First-principles data

- kesterite copper magnesium tin sulfide, ε$_{biax}$ = +3% in the (001) plane: PET-MAD-S 1.6 (machine-learned potential) volume per atom 21.0 Å³ per atom
- Ga$_3$As$_2$P (space group I$\bar{4}$m2): PBEsol+D3 volume per atom 21.8 Å³ per atom
- cubic germanium monosulfide (space group Fm$\bar{3}$m): SevenNet-l3i5 (machine-learned potential) volume per atom 20.2 Å³ per atom [experimental value: GeS (Pnma): volume = 20.48 Å³/atom (diffraction)]
- ordered CoGe$_{0.25}$Si$_{0.75}$ (space group R3), under 3 GPa pressure: PBE volume per atom 11.1 Å³ per atom
- Y$_2$GeSiO$_7$ (space group Cm): SevenNet-0+D3(BJ) (machine-learned potential) volume per atom 13.8 Å³ per atom
- antimony(III) telluride (space group R$\bar{3}$m), ε$_{biax}$ = -3% in the (0001) plane: LDA volume per atom 30.5 Å³ per atom [experimental value: unstrained Sb2Te3 (R-3m): volume = 31.97 Å³/atom (302 K, diffraction)]
- AlB$_3$N$_4$ (space group P$\bar{4}$3m), under uniaxial strain of +1.5% in the [111] direction: PBEsol+D3(BJ) volume per atom 7.0 Å³ per atom
- zinc metasilicate (space group Imm2), ε$_{biax}$ = -1% in the (010) plane: PET-OMat-S (machine-learned potential) volume per atom 8.9 Å³ per atom [experimental value: unstrained ZnSiO3 (C2/c): volume = 11.05 Å³/atom (diffraction)]
- MoCrBi4 (space group C2), +1% uniaxial strain along [001]: PET-OMat-S (machine-learned potential) volume per atom 26.9 Å³ per atom
- TiMoN$_2$ (space group P$\bar{3}$m1), ε$_{biax}$ = +0.5% in the (0001) plane: LDA volume per atom 9.5 Å³ per atom
- ordered Si$_{0.5}$Ge$_{0.25}$Sn$_{0.25}$ (space group P$\bar{4}$m2), ε$_{biax}$ = +2% in the (001) plane: PBEsol volume per atom 24.5 Å³ per atom
- PtCoB$_2$ (space group I$\bar{4}$m2): PET-OMat-S (machine-learned potential) volume per atom 9.4 Å³ per atom
- W2Si3C5 (space group P3m1): MACE-MPA-0 (machine-learned potential) volume per atom 11.4 Å³ per atom
- zincblende gallium(III) arsenide (space group F$\bar{4}$3m), ε$_{biax}$ = +1% in the (001) plane: rev-vdW-DF2 volume per atom 23.6 Å³ per atom [experimental value: unstrained GaAs (F-43m): volume = 22.59 Å³/atom (diffraction)]
- ordered Sn$_{0.2}$Si$_{0.8}$C (space group Imm2), ε$_{biax}$ = -3% in the (001) plane: PBE volume per atom 11.0 Å³ per atom
- silicon dioxide (space group P6$_3$22), ε$_{biax}$ = -1.2% in the (10$\bar{1}$0) plane: SevenNet-0+D3(BJ) (machine-learned potential) volume per atom 15.4 Å³ per atom [experimental value: unstrained SiO2 (P3221): volume = 12.56 Å³/atom (298 K, diffraction)]